Q: What does r²SCAN give for alpha-palladium chloride?
A: The formation energy from the elements is -0.64 eV/atom.
Experiment gives it a formation enthalpy of -189.9 kJ/mol (298 K).

Task: estimate the r²SCAN result for SrW2O7 (#139).
Answer: formation energy from the elements -2.51 eV/atom

Q: What does HSE06 give for CsRbCuSb (#40)?
A: The calculated direct band gap is 1.89 eV.

Q: What does PBE give for Mg2U2N5 (#65)?
A: The largest atomic magnetic moment is 0.40 Bohr magnetons, the magnetization is 0.08 T, the magnitude of the spin polarization at the Fermi level is 100 % and the ferromagnetic stabilization energy relative to the lowest competing magnetic order is 1 meV per magnetic atom.

Q: What does PBE give for La2NBr3 (#72)?
A: The ρ is 5.24 g/cm^3, the energy relative to competing phases is 23 meV atom⁻¹ and the cohesive energy E_c is 4.91 eV/atom.

Task: estimate the r2SCAN+rVV10 result for cadmium tellurite (CdTeO3) (#62).
Answer: ρ 6.81 g/cm^3 and cohesive energy E_c 3.76 eV/atom
When CdTeO3 (cubic) is measured, the density is 5.99 g/cm³.

Q: What does r²SCAN give for W2Co21B6 (#225) (remark: the crystal is unstable)?
A: The exothermicity of reaction with solid S is 1.26 eV per S atom.

Task: estimate the r2SCAN+rVV10 result for Mg2MnPCl3 (#156).
Answer: formation energy from the elements -1.62 eV/atom

Task: estimate the HSE06 result for ordered Hg0.25Cd0.75O (#5).
Answer: calculated direct band gap 1.17 eV

Q: What does r2SCAN+U give for Hg2Mn3O8 (#12)?
A: The average volume per atom is 11.7 A^3/atom.

Task: estimate the PBE result for rubidium hexafluorotantalate (RbTaF6) (#194).
Answer: total magnetic moment per atom 0.00 Bohr magnetons per atom

Q: What does r²SCAN give for Na3ZnMnO5 (#4)?
A: The ρ is 3.23 g/cm^3, the energy relative to competing phases is 52 meV atom⁻¹ and the cohesive energy E_c is 3.97 eV/atom.

Task: estimate the r²SCAN result for Li2CoS2 (#115).
Answer: calculated direct band gap 1.48 eV

Q: What does r2SCAN linear response, Monte Carlo give for CoFeF6 (#14)?
A: The linear-response Néel temperature T_N is 446 K.

Q: What does r2SCAN+U give for Li4Fe3AlO8 (#166)?
A: The largest atomic magnetic moment is 3.99 Bohr magnetons, the magnetization is 0.00 T and the ferromagnetic stabilization energy relative to the lowest competing magnetic order is -2.6 meV per magnetic atom.

Q: What does HSE06 give for LiAlSi (#216)?
A: The average volume per atom is 17.2 A^3/atom.
As measured, it has a volume of 17.38 Å³/atom (diffraction).